We ran GGA-PBEsol on the (010) Au2O3 surface in Fdd2, No. 43 (12.8 Å thick film) and found that its electron affinity χ is 6.32 eV. We ran WC on the (100) surface of theta-Al2O3 in C2/m (22.9 Å film) and found that its electron affinity χ is 2.69 eV. Experimentally, Al2O3 (phase not stated) has an electron affinity of 1 eV. We ran HSE06@PBE on the (001) rock-salt PbSe surface (12.4 Å thick film) and found that its electron affinity χ is 3.33 eV. Experiment gives PbSe (Fm-3m) an electron affinity of 4.2 eV. When a freestanding sheet of Sc2Se2Te in R-3m, No. 166 (2-layer slab) is calculated with HSE06 hybrid DFT, the electron affinity χ is 4.42 eV. When the (10-10) wurtzite InN surface (6.2 Å thick film) is calculated with GGA-PBE, the electron affinity χ is 4.56 eV. In experiments on InN (P63mc), the electron affinity is 5.8 eV. We ran r2SCAN meta-GGA on a neutral Se-on-Ga antisite (next to 1 Al, 2 S and 1 Se) in a sheet of AlGa5Se3S3 (36-site supercell) (remark: doubtful) and found that its electron affinity χ is 5.65 eV. When a freestanding sheet of InSe in R3m, No. 160 (2-layer slab) is calculated with r2SCAN+rVV10, the electron affinity χ is 4.46 eV. In experiments on InSe (layered, R3m), the electron affinity is 4.45 eV (few layers). We ran DFT-LDA on a freestanding sheet of InSb3Te6 in Pm, No. 6 (1L) (remark: doubtful) and found that its electron affinity χ is 4.67 eV. We ran HSE06 hybrid DFT on a sheet of InTe in P63/mmc (3 layers) and found that its electron affinity χ is 3.97 eV. We ran DFT-LDA on the (11-20) InGaZnO4 surface in R3m, No. 160 (6.6 Å thick film) and found that its electron affinity χ is 4.93 eV. When a freestanding sheet of Zr4N4Cl3Br is calculated with GGA-PBEsol (remark: doubtful), the electron affinity χ is 4.72 eV. We ran DFT-LDA on a (010) thin film of Ga2AlAsSb2 (~9 Å thick ({100} of the parent tetragonal lattice)) and found that its electron affinity χ is 4.06 eV. When the (11-20) ordered Mg0.5Zn0.5Se surface in P3m1, No. 156 (8.3 Å thick film) is calculated with HSE06+D4, the electron affinity χ is 3.35 eV. When the (10-10) Al6C3SeS2 surface in P31m, No. 157 (15.5 Å thick film) is calculated with GGA-PBE, the electron affinity χ is 3.17 eV. We ran HSE06@PBE on the (110) ordered Ge0.5Si0.5O2 surface in I4_1md, No. 109 (8.6 Å thick film) and found that its electron affinity χ is 5.10 eV. When the (100) ordered AlP0.8As0.2 surface in I-4, No. 82 (13.1 Å thick film) is calculated with HSE06@PBE, the electron affinity χ is 4.47 eV.